Crystal	Space group	Case	Functional	Remark	Volume [Å³/atom]	experimental value
β-cristobalite silicon dioxide	I-42d, tetragonal	-0.8% biaxial strain in the (001) plane	DFT (LDA)	-	14.5	unstrained SiO2 (P3221): volume 12.56 Å³/atom (diffraction)
ordered Ta2.5Nb1.5Pt	Amm2, orthorhombic	-	MACE-MPA-0 (machine-learned potential)	-	17.7	-
ordered YSc0.5In0.5N2	Cmmm, orthorhombic	-	DFT-PBEsol	-	13.2	-
Cd2Ag3	Immm	-	PET-OMat-S (machine-learned potential)	-	19.1	-
Hf2Zr2S3Se5	P3m1	-	rVV10	-	24.8	-
vacancy-ordered double perovskite rubidium hexabromotitanate(IV)	-	-	DFT-r2SCAN	-	32.7	-
CaInIrLa	Amm2, orthorhombic	-	DFT-PBEsol	-	26.0	-
V2ReCuAs2	Imma	-	DFT-HSE06	-	14.3	-
CsScCdF6	P312	-	DFT-PBEsol	-	20.2	-
CuNbPt2	P4/mmm, tetragonal	-	DFT-PBEsol	-	14.7	-
B1 zinc(II) oxide	-	+0.75% uniaxial strain along [001]	PET-OMat-S+D3(BJ) (machine-learned potential)	-	10.0	unstrained ZnO (P63mc): volume 11.80 Å³/atom (diffraction)
Mo2P3	P-6m2, hexagonal	-	DFT (LDA)	-	15.0	-
Fe2P-type dipalladium silicide	-	-	DFT-r2SCAN	-	14.2	volume 13.94 Å³/atom (diffraction)
InMg2N4P	Pmn21, orthorhombic	-	DFT-PBEsol	-	11.9	-
CaPtPb2O6	Cmmm	-	DFT-HSE06	-	13.8	-
strontium fluorotitanate	R-3m, rhombohedral	-	PET-MAD-S 1.6 (machine-learned potential)	-	12.9	-
CaCsH6Ir	F-43m, cubic	-	DFT-PBEsol	-	13.9	-
ordered Hg0.2Cd0.8S0.2Te0.8	R3m, rhombohedral	+1.6% biaxial strain in the (0001) plane	Stillinger-Weber (force field)	-	32.6	-
AlB4Mo	P6/mmm, hexagonal	-	DFT-HSE06	-	8.5	-
Br3Cu2I3Te	P1, triclinic	-	r²SCAN+rVV10	-	31.4	-
F2O6P2S	P-3, trigonal	-	HSE06+D3	-	12.4	-
AsCO3	R-3m, rhombohedral	-	HSE06+D3	-	11.5	-
Fe2MnPt	R-3m, rhombohedral	-	BEEF-vdW	not the ground state	13.8	-
C3Si2Zr	Imm2, orthorhombic	+1.5% uniaxial strain along [010]	DFT-HSE06	-	12.1	-